Calculated properties

| Compound | Space group | System | measured | Theory | Remark | Result |
|---|---|---|---|---|---|---|
| ZrMoSi (010) | Pnma, No. 62 | 5.2 Å slab | - | r2SCAN+SOC | - | density of states within about 0.2 eV of the Fermi level 0.890 states/eV per atom |
| Cd3HgSe2Te2 | Amm2 | As substituting for Te, 1 in 8 | - | r2SCAN+SOC | doubtful: it includes the strain energy of another functional's geometry | substitution energy 1.38 eV |
| Cs2PtCl4 | P4/mmm | neutral Cl vacancy, 28-atom cell | - | PBEsol | - | net spin moment of the cell 1 μB; largest spin moment on one atom 0.472 μB |
| Rb2NaCrF6 | Fm-3m | - | a = 8.418 Å (cubic elpasolite) | HSE06 | - | lattice constant a 8.477 Å; density 3.924 g/cm³; mean distance to the nearest neighbour 2.175 Å; shortest distance between two atoms 1.918 Å |
| CrB4 (001) | Pnnm, No. 58 | 8.5 Å slab | - | PBEsol | - | surface energy 3.53 J/m2 |
| fluorite PaO2 (110) | - | 7.6 Å slab | - | r2SCAN | - | mean distance to the nearest neighbour 2.230 Å; distance between the film's outermost nuclei 5.702 Å; shortest distance between two atoms 2.191 Å |
| ScMo5 | Cmmm, No. 65 | neutral Sc vacancy, periodic cell with 36 atoms | - | HSE06 | - | density of states within about 0.4 eV of the Fermi level 0.594 states/eV per atom |
| FeSi2 (110) | P4/mmm, No. 123 | 11.4 Å slab | - | HISS | - | density of states within about 0.2 eV of the Fermi level 0.189 states/eV per atom |
| Pt7AlGe2 (100) | I4/mmm, No. 139 | 7.9 Å slab | - | LDA | - | work function 5.23 eV |
| CuPN2 | I-42d | - | a = 4.503, c = 7.616 Å (powder X-ray diffraction) | HSE06 | - | lattice constant a 4.483 Å; lattice constant c 7.621 Å |
| Ru2CoNi2Al3 | R3m | (11-20) surface, 10.2 Å film | - | PBEsol | - | work function 4.88 eV |
| SrAl2Te4 | Cccm, No. 66 | Te-site Sb (site 2 of 2), substitution level 1/24 | - | r2SCAN | - | calculated widest gap near the Fermi level 1.107 eV; calculated gap between filled and empty levels 0.336 eV |
| 4H-SnS2 | P63mc, No. 186 | Sn-site Y, substitution level 1/8 | - | OFR2 | doubtful: it includes the strain energy of another functional's geometry | substitution energy -2.37 eV |
| Al2O3 (100) | Cmc21, No. 36 | 19.4 Å slab | - | r2SCAN | - | mean distance to the nearest neighbour 1.715 Å; distance between the film's outermost nuclei 18.32 Å; shortest distance between two atoms 1.681 Å |
| Cs3Bi2Br9 | P-3m1 | Te substituting for Br (next to 2 Bi), 1 in 18 | - | r2SCAN | - | lattice constant a 8.029 Å; lattice constant c 10.11 Å; mean distance from the doped site to its 2 nearest neighbours 3.130 Å; change in volume per atom 1.582 % |
| Ag3SbS2Se2 | C2, No. 5 | - | - | r2SCANh | doubtful | calculated widest gap near the Fermi level 0.821 eV |